Simulation summary

| Formula | Space group | Case | Method | Remark | Result | expt. |
|---|---|---|---|---|---|---|
| TiIrBi | F4̄3m, #216 | - | HSE06 | - | calculated minimum direct energy gap 1.451 eV; hole effective mass m_h* harmonically averaged over directions 0.401 m0 | - |
| MgPb2SSe2 | P3m1 | - | B3LYP | doubtful: this method may have relaxed the cell to another structure than the given one | calculated minimum direct energy gap 1.970 eV | - |
| HgZnC₄N₄S₄ | I4̄, #82 | - | HSE06 | - | calculated minimum direct energy gap 3.943 eV | - |
| In5GaAl2O12 | P1 | - | DD-r2SCANH | - | calculated minimum direct energy gap 4.782 eV | - |
| GaAl₄P₃As₂ | R3m, #160 | - | HSE06 | - | calculated minimum direct energy gap 2.527 eV; hole effective mass m_h* harmonically averaged over directions 0.290 m0 | - |
| Zn₂Ga₃ScO₈ | R3̄m, #166 | at the lattice parameters of Zn₂Ga₃AlO₈ | B1WC | - | calculated minimum direct energy gap 4.567 eV | - |
| H5NBr2 | Imm2 | at 6 GPa | r2SCAN+D3(BJ) | - | calculated minimum direct energy gap 5.510 eV | - |
| Ca₃GeO₅ | P4̄3m, #215 | - | r²SCAN | - | calculated minimum direct energy gap 3.226 eV | - |
| HgHCl | P1 | - | r2SCAN+D3(BJ) | - | calculated minimum direct energy gap 2.772 eV | - |
| monoclinic indium digermanate | - | +1.5% biaxial (001) strain at constant perpendicular cell length | HSE06 | - | calculated minimum direct energy gap 3.618 eV | unstrained In2Ge2O7 (C2/m): band gap 4.43 eV |
| MgHgTe₂ | I4̄2d, #122 | under 2 GPa pressure | EV93 | - | calculated minimum direct energy gap 1.425 eV | - |
| zinc aluminum selenide | P4̄2m, #111 | - | PBEsol+U | - | calculated minimum direct energy gap 2.114 eV | ZnAl2Se4 (I-4): band gap 3.52 eV (13 K, optical energy gap) |
| Cd₂Hg₃Zn₃S₈ | P3m1, #156 | - | r²SCAN | - | calculated minimum direct energy gap 0.683 eV | - |
| tungsten(III) fluoride | C2/m, #12 | +2.4% biaxial (001) strain at constant perpendicular cell length | rVV10 | - | calculated minimum direct energy gap 0.542 eV | - |
| Mg₂Cd₃Se₅ | I4̄m2, #119 | - | HSE12 | - | calculated minimum direct energy gap 2.565 eV | - |
| BCl | P4₂/nmc, #137 | - | HSE06+D3 | - | calculated minimum direct energy gap 4.380 eV | - |